## NaCeP2Se6 (P21/c, #14)
rVV10 results
cell volume per atom: 26.1 A^3/atom
expt.: volume = 25.52 Å³/atom (293 K, diffraction)